| compound | space group | case | method | remark | result | observed |
|---|---|---|---|---|---|---|
| NiFeP | #189 | neutral Fe-on-Ni antisite, 27-atom cell | DFT (PBE) | - | average outward displacement of the defect's nearest neighbors -0.030 Å; largest atomic shift in the host crystal 0.042 Å | - |
| Ni6GaSi | P4/mmm | - | DFT (PBE) | - | highest spin moment of any atom 0.155 μ_B | - |
| PtNiSi2 | P4mm | (110) surface, 9.2 Å film | DFT-LDA | - | average nearest-neighbour interatomic distance 2.330 Å; distance between the top and bottom atomic planes of the slab 7.066 Å; smallest interatomic separation 2.260 Å | - |
| Cd₃SeTe₂ | #186 | neutral vacant Cd site (next to 4 Te), 36-atom cell | DFT (PBE) | doubtful: the moment doesn't fit the electron count, so bands are partly filled on this k-mesh | total magnetic moment per cell 0.586 μ_B; highest spin moment of any atom 0.062 μ_B | - |
| HfTi3Si4 | Pm | W substituting for Hf, 1 in 4 | PET-OMat-S (machine-learned potential) | - | ΔE_sub 1.60 eV | - |
| NiCoSi₄ | #123 | substitutional Ag impurity at the Ni site, 1 in 4 | MACE-MPA-0 (machine-learned potential) | - | ΔE_sub 3.46 eV | - |
| AlInCu₂O₄ | #166 | substitutional Cd impurity at the In site, 1 in 4 | DFT (PBEsol) | - | ΔE_sub 1.91 eV | - |
| B2 GaIr(110) surface | - | 6.5 Å film | r2SCAN meta-GGA | - | work function φ 5.08 eV | - |
| SnSi₅(11-20) surface | #156 | 7.9 Å film, hydrogen-capped | HSEsol | - | calculated band gap 1.74 eV | - |
| In₂Ca₄N | #141 | neutral C at an interstitial site, 28-atom cell, from the pure elements | r2SCAN meta-GGA | doubtful: it includes the strain energy of another functional's geometry | E_form 2.31 eV | - |
| Pd₂Pt₂GeSi₃ | #6 | substitutional Ga impurity at the Si site (site 2 of 3), 16.7% Ga | r2SCAN meta-GGA | - | density of states within about 0.4 eV of the Fermi energy 0.230 states/eV per atom | - |
| WMoS2Te2 | Cm | sheet, 1 layer | PBE+D3(BJ) | doubtful | electron affinity 4.62 eV | - |
| rock-salt tin(II) telluride(001) surface | - | 9.4 Å film | DFT (PBEsol) | - | γ_surf 0.29 J m-2 | - |
| Ge₂Sb₄Se₃Te₅ | - | 2D sheet | SCAN | doubtful | electron affinity 5.19 eV | - |
| hafnium disulfide | - | neutral vacant S site in a sheet, 36-atom cell, S-rich | MACE-MPA-0 (machine-learned potential) | - | E_form 2.70 eV | - |
| lithium magnesium nitride | #131 | - | HSE06@PBE | - | calculated band gap 3.29 eV | LiMgN (alloy, Fm-3m): band gap = 3.2 eV (photoacoustic spectroscopy) |
| Al₈YLa₃ | #115 | - | DFT-LDA | doubtful: it includes the strain energy of another functional's geometry | alloy formation enthalpy from the Fd-3m parent compounds YAl₂ and LaAl₂ 12.10 meV atom⁻¹ | - |
| Na₅Cl₃Br₂ | #12 | - | DFT (PBEsol) | - | bulk modulus 25 GPa | - |
| AlInS₃ | #161 | - | DFT (PBEsol) | without LO-TO splitting | highest optical phonon frequency at Γ 368 cm^-1 | - |
| AlIn₄As₅(010) surface | #8 | 8.6 Å film | PET-OMat-S (machine-learned potential) | - | γ_surf 0.48 J m-2 | - |
| Cd₄Se₃S | #215 | - | DFT (PBEsol) | - | bulk modulus 54 GPa | - |
| Ca₂Rb₂AsSb | #99 | substitutional Sr impurity at the Rb site (next to 4 As, 4 Ca, 4 Rb and 2 Sb), under +1.5% of biaxial strain in the (001) plane, 1 in 8 | DFT (PBEsol) | - | ΔE_sub 0.59 eV | - |
| Ge2Si | Pm | neutral O interstitial, 24-atom cell, Si-rich | MS2 | doubtful: it includes the strain energy of another functional's geometry | E_form -3.22 eV | - |
| α-Ta2C | P-3m1 | (11-20) surface, 6.2 Å film | DFT (PBE) | - | calculated band gap 0.00 eV | bulk Ta2C (P-3m1): band gap = 0 eV (a metal, no gap) |